Calculated properties

formula  symmetry  case  functional  remark  result  lab value
niobium tungsten molybdenum carbide Nb2W2MoC5  P3m1  -  HSE06  doubtful: it includes the strain energy of another functional's geometry  ΔE_f -0.19 eV atom⁻¹  -
Ag5BiF8  C2/m  on the lattice of Ag5InF8  HSE06  -  theoretical smallest valence-to-conduction band gap at the same k-point 3.203 eV  -
Mg-Hf-Ir compound MgHf2Ir3  P4/mmm  -  r2SCAN+D3(BJ)-ATM  -  ΔE_f -0.88 eV atom⁻¹  -
Ba4AsBr5  Immm  -  HSE06  -  a-axis length 4.924 Å; b lattice parameter 8.927 Å; c-axis length 18.62 Å; calculated density 4.155 g/cm^3; mean nearest-neighbour distance 3.260 Å; mean separation ⟨d⟩ between bromine and its 4 closest neighbors 3.347 Å  -
ordered MnS0.5Te0.5  Pmn2_1  under 1.5 GPa pressure  r2SCAN  -  magnetic moment per atom 2.50 μ_B/atom  -
Pb2Zn3S3Te2  R3m  -  HSE06  doubtful  theoretical band-gap energy 0.39 eV  -
ordered AuPSe0.5S1.5  Cm  -  rVV10  doubtful: the cell and its end members may not have kept one structure  ΔE_mix vs. Pm AuPS2 and Pm AuPSe2 18.19 meV per atom  -
silver manganese indium telluride AgMnInTe3  P1  -  WC  -  theoretical band-gap energy 0.45 eV  -
Cs3TaO8  I-42m  -  PET-OMAD-S (machine-learned potential)  without LO-TO splitting  highest Γ-point phonon frequency 882 cm⁻¹  highest zone-centre phonon = 830 cm⁻¹ (powder, room-temperature Raman)
CaTlSCl  R3m  -  LDA  -  hole conductivity effective mass (directional harmonic mean) 0.572 m_e; G_H 16.63 GPa; Hill Young's modulus E_H 43.57 GPa; elastic stiffness coefficient c11 61.72 GPa; elastic stiffness coefficient c12 27.02 GPa  -
ordered BaCdZn0.5Hg0.5Au2  C222  -  PBEsol  -  bulk modulus B_0 63 GPa  -
ordered Cd0.5Zn0.5S  R3m  -  WC  -  theoretical band-gap energy 1.18 eV  -
calcium silver indium selenide Ca2AgInSe4  I-42m  -  r2SCAN  -  ΔE_f -1.25 eV atom⁻¹  -
Al3B2P3As2  R3m  -  HSE06  -  theoretical band-gap energy 1.18 eV  -
Mo-Pt compound Mo3Pt  P2/m  -  EAM (force field)  doubtful: it relaxed to a cell whose proportions differ from the given one's by over 8%  mean atomic volume 15.7 Å³ per atom  Mo3Pt (Pm-3n): volume = 15.50 Å³/atom (diffraction)
tin germanide SnGe5  Imm2  -  OFR2  -  ΔE_f 0.02 eV atom⁻¹  -
CdIn2SnO6  R3  -  PBEsol  doubtful  ε(0) 13.3  -
InGa2Si  Pmmm  -  PBEsol  -  G_H 16.56 GPa; Hill Young's modulus E_H 45.45 GPa; Drude ħω_p (rms average over x, y and z) 9.550 eV; ρ × λ (directional average) 7.315 10⁻¹⁶ Ω m²; ν_VRH 0.372; longitudinal acoustic velocity (polycrystalline average) 3.656 km s⁻¹  -
ordered NaSe0.75S0.25  P3m1  -  r2SCAN  without LO-TO splitting  highest Γ-point phonon frequency 349 cm⁻¹  -
AgGaGeO4  I-4  -  LDA  doubtful: it includes the strain energy of another functional's geometry  ΔE_f -1.57 eV atom⁻¹  -
MgAs2  I4122  at 3 GPa  PET-MAD-S 1.6 (machine-learned potential)  -  Tr(κ_L)/3 at 300 K 5.244 W m⁻¹ K⁻¹; basal-plane (⊥ c) lattice thermal conductivity at T = 300 K 4.539 W m⁻¹ K⁻¹; lattice thermal conductivity parallel to c (300 K) 6.653 W m⁻¹ K⁻¹; lattice thermal conductivity (κ_xx + κ_yy + κ_zz)/3 at 300 K with one isotope per element 5.277 W m⁻¹ K⁻¹  -
zirconium aluminum carbide Zr3AlC  Pm-3m  -  OFR2  -  ΔE_f -0.61 eV atom⁻¹  -
W-Pd compound WPd3  I4/mmm  -  LDA  -  electronic density of states near the Fermi level (within about 0.2 eV) 0.671 states/eV per atom; average electron speed at the Fermi level 3.869 10⁵ m/s  -
Hf-Rh-Pd-Cu compound HfRhPdCu  Pmmm  -  r2SCAN+D3(BJ)-ATM  -  electronic density of states near the Fermi level (within about 0.2 eV) 0.210 states/eV per atom; average electron speed at the Fermi level 3.614 10⁵ m/s  -
indium gallium phosphide InGa2P3  I-4m2  under 2 GPa pressure  r2SCAN  -  mean atomic volume 21.5 Å³ per atom  -
NbPt3  P4/mmm  on the lattice of MoPt3  HSE06  -  electronic density of states near the Fermi level (within about 0.2 eV) 0.597 states/eV per atom; average electron speed at the Fermi level 6.901 10⁵ m/s  -
ordered Cd0.25Zn0.75Se0.75Te0.25  Cm  -  r2SCANh  -  theoretical band-gap energy 1.40 eV  -
LiLaSTe  P3m1  -  LDA+SOC  -  m_e* 0.84 m_e  -
Pt8B3C  P422  on the lattice of Fe8B3C  SCAN  -  electronic density of states near the Fermi level (within about 0.4 eV) 0.356 states/eV per atom  -
CaNiSi2  R3m  -  SevenNet-0 (machine-learned potential)  -  bulk modulus B_0 72 GPa  -
Fe-Pd-Pt compound Fe2PdPt  I-4m2  -  PBEsol  -  electronic density of states near the Fermi level (within about 0.4 eV) 0.940 states/eV per atom; spin polarization near the Fermi level -58.22 %; ω_max(Γ) of the simulation cell 233.4 cm⁻¹; largest on-site spin moment 2.924 Bohr magnetons; ΔE_mix vs. I41/amd FePt and I41/amd FePd -10.66 meV per atom  -
ordered In0.25Al0.75P0.5Sb0.5  Cm  biaxial ε_∥ = +2%, (001) plane  r2SCAN  -  theoretical smallest valence-to-conduction band gap at the same k-point 1.418 eV  -